First-principles data

IrSn2 (space group Fm-3m) (-0.75% biaxial strain in the (110) plane) was studied in LDA, where its calculated bandgap energy equals 0.00 eV. When unstrained IrSn2 (Fm-3m) is measured, the band gap is 0 eV (a metal, no gap).

Ca2PbO3 (space group P-3m1) was studied in HSE06, where its formation energy from the elements equals -2.28 eV/atom.

Within HSE03, rhombohedral IrNi$_{3}$Ti$_{4}$ (space group R$\bar{3}$m, rhombohedral) (+1.6% biaxial strain in the (0001) plane) is found to have a calculated bandgap energy of 0.00 eV.

cubic H$_{6}$MnNaTl (space group F$\bar{4}$3m, cubic) was studied in PBEsol (remark: not the ground state), where its average volume per atom equals 11.6 Å^3/atom.

tetragonal InNScY$_{2}$ (space group P4/mmm, tetragonal) was studied in PBEsol, where its average volume per atom equals 20.2 Å^3/atom.

tetragonal InSb$_{2}$Zn$_{2}$ (space group I4/mmm, tetragonal) was studied in WC, where its average DOS within approximately ±0.2 eV of the Fermi level equals 0.347 states/eV per atom.

Within LDA, hexagonal BaCo$_{2}$Si (space group P6$_{3}$/mmc, hexagonal) (-3.6% biaxial strain in the (0001) plane, other dimensions held) is found to have an average DOS within approximately ±0.2 eV of the Fermi level of 1.084 states/eV per atom and a maximum spin magnetic moment on a single atom of 0.000 Bohr magnetons.

tetragonal CoCr$_{4}$Zr (space group P4/mmm, tetragonal) was studied in r2SCAN+rVV10 (remark: doubtful: the run may have ended in a false, metastable or unconverged electronic or spin state), where its average DOS within approximately ±0.2 eV of the Fermi level equals 1.013 states/eV per atom, its electron spin polarization in an energy window around E$_{F}$ equals -36.66 % and its maximum spin magnetic moment on a single atom equals 2.788 Bohr magnetons.

monoclinic AlAs$_{5}$B$_{2}$Ga$_{2}$ (space group Cm, monoclinic) (-1% biaxial strain in the (010) plane) was studied in TPSS, where its calculated smallest direct gap equals 0.566 eV.

MgHg3Se3Te (space group Pmm2) was studied in r2SCAN, where its average volume per atom equals 24.5 Å^3/atom.

C15 Fe$_{2}$Zr (space group Fd$\bar{3}$m, cubic) (-1% biaxial strain in the (001) plane) was studied in AM05, where its magnetic moment per atom equals 0.97 μ_B/atom. In experiments on unstrained Fe2Zr (MgCu2 type, Fd-3m), the saturation moment per atom is 1.03 μB.

monoclinic AlIn$_{2}$N$_{6}$Sc$_{3}$ (space group Pm, monoclinic) was studied in LDA, where its conduction-band effective mass equals 0.50 m₀.

orthorhombic HfPt$_{4}$Sb$_{4}$Ti$_{2}$ (space group Ama2, orthorhombic) was studied in PET-OMat-S (machine-learned potential), where its formation energy from the elements equals -0.75 eV/atom.

ilmenite O$_{3}$SnZn (+1% uniaxial strain along [0001]) was studied in PBEsol, where its conduction-band effective mass equals 0.19 m₀.

orthorhombic B$_{3}$C$_{2}$Gd$_{2}$ (space group Cmmm, orthorhombic) (+1.5% uniaxial strain along [001], other dimensions held) was studied in CHGNet 0.3.0 (machine-learned potential), where its strain-induced change in total energy equals 1.757 meV atom⁻¹ and its uniaxial normal stress (compression negative) equals 2.996 GPa.

Within r2SCAN, trigonal ordered Hg$_{0.25}$Zn$_{0.75}$S (space group P3m1, trigonal) (-2% biaxial strain in the (0001) plane) is found to have a reciprocal of the direction-averaged inverse hole effective mass of 0.509 m₀, a strain-induced change in total energy of 6.937 meV atom⁻¹ and a mean in-plane stress σ$_{∥}$ (positive = tensile) of -2.706 GPa.

Within r2SCAN+D3(BJ), triclinic C$_{5}$H$_{8}$BrIN$_{2}$OSe (space group P$\bar{1}$, triclinic) is found to have an arithmetic mean of the Voigt and Reuss shear moduli of 5.57 GPa, a VRH-averaged elastic modulus E of 14.54 GPa and a Poisson's ratio (Voigt–Reuss–Hill average) of 0.305.

C5FeO5 (space group C2/c) (+2% biaxial strain in the (001) plane, other dimensions held) was studied in r2SCAN+D3(BJ), where its strain-induced change in total energy equals 0.775 meV atom⁻¹ and its mean in-plane stress σ$_{∥}$ (positive = tensile) equals 0.347 GPa.

CoGaAl2 (space group Cmcm) was studied in HSE06, where its average volume per atom equals 13.9 Å^3/atom.

Within r2SCAN, trigonal TiW2MoCo8 intermetallic (space group #156) is found to have an average volume per atom of 12.3 Å^3/atom.

TiZnIn (space group P63/mmc) was studied in r2SCAN+D3(BJ)-ATM, where its average DOS within approximately ±0.2 eV of the Fermi level equals 0.488 states/eV per atom.

C4H8CuN2O4 (space group P21/c) (at 6 GPa) was studied in PBEsol+DMFT, where its largest persistent d-electron local moment in the paramagnet equals 0.805 Bohr magnetons and its highest instantaneous on-site magnetic moment of the d electrons equals 0.910 Bohr magnetons.

Within r2SCAN, orthorhombic O$_{3}$Sc$_{2}$ (space group Pbca, orthorhombic) is found to have a calculated bandgap energy of 4.43 eV. Experiment gives O3Sc2 (Ia-3) a band gap of 6.0 eV (approximate).

monoclinic AlAs$_{3}$BIn (space group Pm, monoclinic) (Pm order with 56% unlike pairs) was studied in PBEsol, where its average DOS within approximately ±0.4 eV of the Fermi level equals 0.063 states/eV per atom and its total energy with respect to the P3m1 configuration with 33% unlike-atom pairs equals -56.04 meV atom⁻¹.

monoclinic Hf$_{2}$Mn (space group C2/m, monoclinic) (on the lattice of Hf2Mo) was studied in HSE06, where its calculated bandgap energy equals 0.00 eV.

IrCo8 (space group I4/mmm) was studied in AM05, where its magnetic moment per atom equals 1.52 μ_B/atom.

Within TM, tetragonal BFe$_{2}$ (space group I4/mcm, tetragonal) (+2.4% biaxial strain in the (001) plane) is found to have an average DOS within approximately ±0.2 eV of the Fermi level of 0.644 states/eV per atom, an electron spin polarization in an energy window around E$_{F}$ of -11.53 % and a maximum spin magnetic moment on a single atom of 2.045 Bohr magnetons. As measured, unstrained BFe2 (tetragonal CuAl2-type, I4/mcm) has an ordered moment of 1.9 μB (for Fe).

PtNb2Se6 (space group C2/m) (+0.8% biaxial strain in the (010) plane) was studied in r2SCAN+D3(BJ), where its average volume per atom equals 22.3 Å^3/atom.

VCuO2 (space group P63/mmc) was studied in AM05, where its average DOS within approximately ±0.2 eV of the Fermi level equals 0.538 states/eV per atom, its electron spin polarization in an energy window around E$_{F}$ equals 6.98 % and its maximum spin magnetic moment on a single atom equals 0.240 Bohr magnetons.

Within r2SCAN, K2Li2HfS4 (space group C2/m) is found to have a Debye temperature Θ$_{D}$ from the average sound velocity of 327.7 K.

ZrFeNi6 (space group P4/mmm) was studied in HISS, where its average DOS within approximately ±0.2 eV of the Fermi level equals 0.294 states/eV per atom, its electron spin polarization in an energy window around E$_{F}$ equals 13.77 % and its maximum spin magnetic moment on a single atom equals 3.660 Bohr magnetons.

Sc4BiS3 (space group I4/mmm) (+2% uniaxial strain along [110]) was studied in r2SCAN, where its average volume per atom equals 20.5 Å^3/atom.